compound	symmetry	system	experiment	method	remark	static dielectric constant
Al5P3As2	Cm	at 2 GPa	-	PBEsol	-	10.8
triclinic ZrNa2Rb2S3Se	P1	-	-	r²SCAN	-	5.9
CsKS	P4/nmm	-	-	PBEsol	-	11.0
trigonal Cs6OTe2	P-3m1	-	-	PBEsol	-	11.8
orthorhombic Al2BaO4	Ama2	-	-	r²SCAN	-	9.8
Zn4SeS2Te	I-4	-	-	r²SCAN	-	9.6
tetragonal ZrMgBaSe4	P4/nbm	+0.8% equibiaxial strain in (001)	-	PBEsol	-	8.5
Mg2Cd3S5	R3m	+1.5% biaxial strain in the (0001) plane	-	PBEsol	-	8.5
La4O2Te3S	Cm	-	-	PBEsol	doubtful	24.3
tetragonal B2CSe	I-42d	-	-	r²SCAN	doubtful	9.9
hexagonal ScCsS2	P6_3/mmc	-	-	r²SCAN	-	13.8
Ga2Te5	I4/m	+1.2% uniaxial strain along [001]	-	r²SCAN	-	21.7
orthorhombic Cd6S5Se	Pmm2	-	-	PBEsol	doubtful	10.2
NaCl-type SrO	-	-1.6% equibiaxial strain in (001)	unstrained SrO (Fm-3m): static permittivity 13.3 (273 K, dielectric measurement at 2 MHz)	r²SCAN	-	16.6
trigonal As2O3	P31c	-	As2O3 (senarmontite type, Fd-3m): static permittivity 3.3	r²SCAN	-	8.4
rhombohedral InAg2TlCl6	R-3	-	-	r²SCAN	-	9.0
tetragonal In2AgLiS4	I-4	-	-	r2SCAN+D3(BJ)-ATM	-	8.4
rhombohedral SnPbO3	R3m	-	SnPbO3 (phase not stated): static permittivity 12 (ceramic, 293 K, at 1 MHz)	PBEsol	doubtful: two programs disagree under PBEsol	62.1
tetragonal TaPO5	P4/nmm	in the TaSbO5 lattice	-	r²SCAN	-	24.7
wurtzite-derived BeSiN2	-	external pressure of 5 GPa	-	PBEsol	-	8.6
monoclinic Cd2ZnMgTe4	Cm	-	-	PBEsol	doubtful	10.7
monoclinic Al2Te3	Cc	-	-	r2SCAN+D3(BJ)	-	9.6
monoclinic Au3AgCsRbP2	Cm	-	-	PBEsol	doubtful	15.6
cubic Na3SeO4H	P-43m	-	-	r2SCAN+D4	-	6.4